First-principles data

r2SCANh predicts that orthorhombic ytterbium(II) iodide (Pnnm, No. 58) (applied [001]–[100] shear of +3.6%) (remark: 4f levels left out) has a calculated smallest valence-to-conduction band gap at the same k-point of 4.707 eV and a median optical excitation energy of 8.020 eV.
WC predicts that orthorhombic Sr3PSb (Pmmn, No. 59) has a median optical excitation energy of 2.928 eV.
DFT (PBEsol) gives hexagonal zirconium monotelluride (P6_3mc, No. 186) an average volume per atom of 27 A^3/atom. In experiments on ZrTe (P-6m2), the volume is 23.68 Å³/atom (diffraction).
r2SCAN+rVV10 predicts that C10H8I2N2Ni (C2/c) (remark: doubtful) has a hole effective mass mh* harmonically averaged over directions of 4.448 m_0.
PET-MAD-S 1.6 (machine-learned potential) gives tetragonal B7N4P3 (I-4m2, No. 119) (+3% axial strain in the [100] direction) an average volume per atom of 8 A^3/atom.
TPSS gives monoclinic W5MoNb (Cm, No. 8) (+3% equibiaxial strain in (001)) a density of states within about 0.2 eV of the Fermi energy of 0.427 states/eV per atom.
PET-OMat-S (machine-learned potential) gives tetragonal In4Zr4TiHf (P4/m, No. 83) a bulk modulus of 94 GPa.
MACE-MPA-0 (machine-learned potential) predicts that rhombohedral Hg4RbP3 (R-3m, No. 166) has a ΔEf of 0.0 eV atom⁻¹.
r2SCAN+rVV10 gives GaIn3N2Sb2 (Pm) a lattice constant a of 5.799 Å, a b of 3.251 Å, a c-axis length of 8.888 Å, a calculated density of 6.799 g/cm^3, a nearest-neighbor distance averaged over all atoms of 2.263 Å and a lattice parameter β (conventional cell) of 91.67 °.
DFT (PBEsol) gives trigonal NbHfCGe (P-3m1, No. 164) an average volume per atom of 15 A^3/atom.
EAM (force field) predicts that B11 CuTi (applied [001]–[100] shear of +1.5%) has a strain energy of 0.736 meV atom⁻¹ and a shear stress τ of 1.097 GPa.
HSE06 hybrid DFT predicts that tetragonal Co4Sc5Sb (P4/mmm, No. 123) (ferromagnetically ordered) has a density of states within about 0.4 eV of the Fermi energy of 0.328 states/eV per atom, a near-EF spin polarization of 8.09 % and a largest atomic spin magnetic moment of 1.457 Bohr magnetons.
DFT (PBEsol) predicts that SrPbSn2O6 (I-42m) (-1.5% biaxial strain in the (100) plane) has an onset energy of strong light absorption (abs. coeff. 10/μm) of 3.511 eV, a reflectivity at 589 nm of 18.18 %, a refractive index at 589 nm of 2.486, an optical constant k at λ = 589 nm of 0.001, a refractive index at 193 nm of 2.071 and an optical constant k at λ = 193 nm of 1.399.
r2SCAN+D3(BJ) gives monoclinic CCl3F3Sn (C2/m, No. 12) (remark: doubtful) an electron band mass of 2.42 m_0.
HSE06 hybrid DFT predicts that tetragonal CuAg3S2 (I4_1/a, No. 88) (+1.6% equibiaxial strain in (001)) has a calculated smallest valence-to-conduction band gap at the same k-point of 2.056 eV and a median optical excitation energy of 4.952 eV. Measurements on unstrained CuAg3S2 (jalpaite, I41/amd) find a band gap of 1.05 eV (298 K, direct).
HSE06 hybrid DFT predicts that monoclinic SnNi2Ba2 (C2/c, No. 15) has a density of states within about 0.2 eV of the Fermi energy of 0.599 states/eV per atom.